DFT results

formula, symmetry, system, theory, remark, volume per atom [Å3/atom], experiment
Li2ClI, I-42d, +3% biaxial strain in the (001) plane, r2SCAN, -, 26.6, -
SnSi3S4Te4, P1, -, PET-OMAD-S+D3(BJ) (machine-learned potential), -, 26.2, -
AgCuZnSiSe4, I-4, -0.5% biaxial strain in the (100) plane, HSE06, -, 22.9, -
Au2In2BiSb, P-4m2, under biaxial strain of +2% in the (001) plane, r2SCAN, -, 26.2, -
Pt2AuIn, P4/mmm, -, HSE06, -, 16.7, -
chalcopyrite MgGeAs2, -, -, PET-MAD-S 1.6 (machine-learned potential), -, 24.8, -
SiC, P4_2/mnm, under biaxial strain of -1.6% in the (001) plane, WC, -, 10.5, "unstrained SiC (24-layer polytype, R3m): volume = 10.37 Å³/atom (diffraction)"
Na2ZnSiSe2S2, C2, -, HSE06, doubtful: it relaxed to a cell whose proportions differ from the given one's by over 8%, 24.1, -
CuIr3, Cmmm, under uniaxial strain of -2.4% in the [100] direction, HSE06, -, 13.5, -
SrSn2, I4_1/amd, -, r2SCAN, -, 33.1, -
B5P3Sb2, R3m, under biaxial strain of +1% in the (0001) plane, SevenNet-0+D3(BJ) (machine-learned potential), -, 14.2, -
CsKWO2F4, Cm, +3% biaxial strain in the (001) plane, rev-vdW-DF2, -, 18.5, -